Calculated properties

Ni2ZrO4 (P4_1)
functional: r²SCAN+U
volume: 12 Å3/atom

Pt4Ge (Cmcm)
functional: r²SCAN
volume: 16 Å3/atom

GeSbAsSe5 (P2_1)
functional: r²SCAN+rVV10
volume: 27 Å3/atom

TiW4SiB2 (I4/mcm)
functional: r²SCAN
volume: 12 Å3/atom

ZnCrTe2 (I-42d)
functional: r²SCAN+rVV10
volume: 29 Å3/atom

Na2FeAlMo2O10 (P1)
functional: r²SCAN+U
volume: 13 Å3/atom

Zr2Fe3Al (P6_3/mmc)
functional: GGA-PBEsol
volume: 14 Å3/atom

W3N5 (Cmcm)
functional: r²SCAN
volume: 12 Å3/atom

Ca4NiIr3O14 (R-3m)
functional: r²SCAN
volume: 12 Å3/atom

Li3NbO3 (P2_1/c)
functional: r²SCAN
volume: 10 Å3/atom

NiSi2Se5F (P-1)
functional: r²SCAN+rVV10
volume: 25 Å3/atom

Sn3VO5 (P1)
functional: r²SCAN+U+rVV10
volume: 16 Å3/atom

Ni2V2O7 (P21/c)
functional: r²SCAN+U
volume: 11 Å3/atom
measured: volume 11.33 Å³/atom (diffraction)

In2AlAsP2 (Cmc2_1)
functional: r²SCAN+rVV10
volume: 24 Å3/atom

Mn4BeGaB4 (Pmmm)
functional: r²SCAN
volume: 9 Å3/atom

LaLuTe3 (Pnma)
functional: r²SCAN+rVV10
volume: 33 Å3/atom

Hf3MoAs6 (P21/m)
functional: r²SCAN+rVV10
volume: 18 Å3/atom

SrScO2 (C2/m)
functional: r²SCAN
volume: 18 Å3/atom

Mg2Cd3Ge5P10 (I-4)
functional: HSE
volume: 22 Å3/atom

NiZrWN4 (Pnma), nonmagnetic calculation
functional: r²SCAN
volume: 12 Å3/atom

Mg3ZrO5 (P4_2/mmc)
functional: r²SCAN
volume: 12 Å3/atom

Mo2CoNiPt3 (Pmmn)
functional: r²SCAN
volume: 14 Å3/atom

NpBN (Cmcm)
functional: r²SCAN
volume: 12 Å3/atom

Ti6AsSe8 (R-3)
functional: r²SCAN
volume: 22 Å3/atom

TiMo3B8 (P2_1/m)
functional: r²SCAN
volume: 9 Å3/atom

V2O3 (Pbcn)
functional: r²SCAN+U
volume: 10 Å3/atom
measured: V2O3 (R-3c): volume 9.91 Å³/atom (diffraction)

Mg5CrAs4 (R3m)
functional: r²SCAN+rVV10
volume: 20 Å3/atom

TiS2 (Pnma)
functional: r²SCAN
volume: 21 Å3/atom
measured: TiS2 (C2/m): volume 39.12 Å³/atom (diffraction)

La3Co4Ni11 (Cmmm)
functional: r²SCAN
volume: 14 Å3/atom

La2YS5 (P2_1/m), nonmagnetic calculation
functional: r²SCAN+rVV10
volume: 24 Å3/atom

CoH (Fm-3m)
functional: r²SCAN
volume: 7 Å3/atom

ordered W0.5Mo0.5S4 (Pc)
functional: r²SCAN+D4
volume: 23 Å3/atom